First-principles data

hybrid DFT (HSE06) predicts that In2GeSiO6 in P-31c, #163 has a theoretical band gap of 3.9 eV.
DFT (r2SCAN) predicts that SrMg3Hg in P4/nmm has a theoretical band gap of 0.0 eV.
DFT (r2SCAN) predicts that RbTa(PO4)2 in C2/c, #15 has a theoretical band gap of 4.0 eV.
DD-r2SCANH predicts that PSCl in Ama2, #40 has a theoretical band gap of 4.1 eV.
hybrid DFT (HSE06) gives TlCdF3 in Pm-3m, #221 a theoretical band gap of 5.5 eV.
DFT (r2SCAN) gives LiZrON in P4/mmm a theoretical band gap of 0.1 eV.
r2SCAN+D4 gives LaAgSeCl2 in Cmcm, #63 a theoretical band gap of 2.8 eV.
hybrid DFT (HSE06) gives NaPb2SbS4 in Cm, #8 a theoretical band gap of 1.6 eV.
DFT (r2SCAN) predicts that LiCu5Al3 in P-62m has a theoretical band gap of 0.0 eV.
hybrid DFT (HSE06) gives CuZn2AlS4 in I-42m, #121 a theoretical band gap of 3.1 eV.
r2SCAN+rVV10 predicts that YBiOS2 in P4/nmm, #129 has a theoretical band gap of 0.9 eV.
r2SCAN+rVV10 predicts that ThSe2Cl2 in P-1, #2 has a theoretical band gap of 2.1 eV.
hybrid DFT (HSE06) gives LuAlO3 perovskite a theoretical band gap of 7.8 eV.
hybrid DFT (HSE06) gives TiClF3 in I4mm, #107 a theoretical band gap of 2.9 eV.
hybrid DFT (HSE06) gives YZn2SbO6 in R3 a theoretical band gap of 4.3 eV.
hybrid DFT (HSE06) predicts that Li4SrP2 in P63/mmc, #194 has a theoretical band gap of 1.6 eV.
DD-RSH-CAM with spin-orbit coupling gives InSCl in Pmmn, #59 a theoretical band gap of 3.3 eV.
hybrid DFT (HSE06) gives In2AsSeBr in Cmc21, #36 a theoretical band gap of 1.8 eV.
hybrid DFT (HSE06) predicts that CdBeF4 in I41/a, #88 has a theoretical band gap of 7.0 eV.
hybrid DFT (HSE06) gives BaTeO3 in R3m, #160 a theoretical band gap of 2.9 eV. When BaTeO3 (P21/m) is measured, the band gap is 3.7 eV (powder, diffuse reflectance).
DD-r2SCANH with spin-orbit coupling predicts that SrZrN2 in R-3m, #166 has a theoretical band gap of 1.2 eV.
DD-r2SCANH with spin-orbit coupling predicts that ScHI2 in R3m has a theoretical band gap of 3.0 eV.
hybrid DFT (HSE06) gives SbOBr in Pbcm, #57 a theoretical band gap of 3.1 eV.
hybrid DFT (HSE06) gives AgI3 in Immm, #71 a theoretical band gap of 0.3 eV.